cubic rhenium(VI) oxide, +1.5% strain applied along the [111] axis by DFT-r2SCAN → intrinsic resistivity at 300 K 6.1 μΩ·cm; vs experiment: unstrained ReO3 (Pm-3m): resistivity = 9.2 μΩ cm (295 K)
PtTaSr (space group P4/nmm) by DFT-PBEsol → intrinsic resistivity at 300 K 35.6 μΩ·cm
Al$_{5}$Co$_{4}$Nb (space group P4/mmm) by DFT-r2SCAN → intrinsic resistivity at 300 K 10.7 μΩ·cm
Nb$_{2}$WTaC$_{4}$ (space group P3m1) by DFT-r2SCAN → intrinsic resistivity at 300 K 68.1 μΩ·cm
ZnAg$_{5}$ (space group P$\bar{6}$m2) by DFT-r2SCAN → intrinsic resistivity at 300 K 3.7 μΩ·cm
AlInMg$_{5}$ (space group P4/mmm) by DFT-r2SCAN → intrinsic resistivity at 300 K 9.4 μΩ·cm
Zr$_{3}$LuN$_{4}$ (space group Cmmm) by DFT-r2SCAN → intrinsic resistivity at 300 K 17.8 μΩ·cm
Ti2Nb2VN5 (space group P3m1) by DFT-r2SCAN → intrinsic resistivity at 300 K 67.3 μΩ·cm
GaZnPtRh (space group Pmmm) by DFT-r2SCAN → intrinsic resistivity at 300 K 8.5 μΩ·cm
CuAl (space group I4$_{1}$/amd) by DFT-PBEsol → intrinsic resistivity at 300 K 6.7 μΩ·cm; vs experiment: CuAl (body-centered orthorhombic): resistivity = 11.4 μΩ cm
CuIr$_{2}$Pt (space group P4/mmm) by DFT-PBEsol → intrinsic resistivity at 300 K 8.1 μΩ·cm
IrCoLaGe$_{2}$ (space group I$\bar{4}$m2) by DFT-PBEsol → intrinsic resistivity at 300 K 19.0 μΩ·cm
hexagonal AlPdY (space group P$\bar{6}$2m) by DFT-PBEsol → intrinsic resistivity at 300 K 38.6 μΩ·cm
hexagonal close-packed palladium by DFT-PBEsol → intrinsic resistivity at 300 K 14.0 μΩ·cm; vs experiment: Pd (Fm-3m): resistivity = 10.73 μΩ cm (polycrystal, 298 K)
CuRh$_{2}$Sc (space group P4/mmm) by DFT-r2SCAN → intrinsic resistivity at 300 K 26.6 μΩ·cm
Ti2GaN (space group P63/mmc), on the lattice of Ti2AlN by DFT-PBEsol → intrinsic resistivity at 300 K 20.6 μΩ·cm
HfTi2 (space group P6/mmm), on the lattice of HfZr2 by DFT-PBEsol → intrinsic resistivity at 300 K 93.3 μΩ·cm
In$_{2}$PdSc (space group P4/mmm) by DFT-r2SCAN → intrinsic resistivity at 300 K 24.2 μΩ·cm
Mo$_{5}$Ta (space group Cmmm) by DFT-r2SCAN → intrinsic resistivity at 300 K 6.2 μΩ·cm
AlSc$_{3}$C (space group Cmmm), in the Sc$_{3}$AlO lattice by DFT-r2SCAN (remark: doubtful) → intrinsic resistivity at 300 K 89.9 μΩ·cm
IrCuMg4 (space group P4/mmm), on the lattice of IrCuIn4 by DFT-PBEsol → intrinsic resistivity at 300 K 7.0 μΩ·cm
CuTi$_{3}$ (space group Pm$\bar{3}$n) by DFT-r2SCAN → intrinsic resistivity at 300 K 53.3 μΩ·cm
Au3ZnAl2 (space group P4/mmm), on the lattice of Ni3ZnAl2 by DFT-PBEsol → intrinsic resistivity at 300 K 6.3 μΩ·cm
VTaP2 (space group Pmc21) by DFT-PBEsol (remark: doubtful) → intrinsic resistivity at 300 K 59.2 μΩ·cm
Ta2Ir (space group I4/mcm) by DFT-r2SCAN → intrinsic resistivity at 300 K 80.1 μΩ·cm
TaMoPt2 (space group Pmmm) by DFT-PBEsol → intrinsic resistivity at 300 K 23.9 μΩ·cm
Al$_{4}$Pd$_{2}$CaBa (space group Amm2) by DFT-PBEsol → intrinsic resistivity at 300 K 25.0 μΩ·cm
Sc3GaO (space group P63/mmc) by DFT-r2SCAN → intrinsic resistivity at 300 K 120.8 μΩ·cm
silicon monophosphide (SiP) (space group I4mm), in the GeP lattice by DFT-PBEsol → intrinsic resistivity at 300 K 7.8 μΩ·cm
AuTe2S (space group Cm) by DFT-PBEsol → intrinsic resistivity at 300 K 46.7 μΩ·cm
Cd$_{2}$Ba (space group Fd$\bar{3}$m), in the BaIn$_{2}$ lattice by DFT-PBEsol → intrinsic resistivity at 300 K 98.8 μΩ·cm
InZnCu (space group F$\bar{4}$3m) by DFT-r2SCAN → intrinsic resistivity at 300 K 5.0 μΩ·cm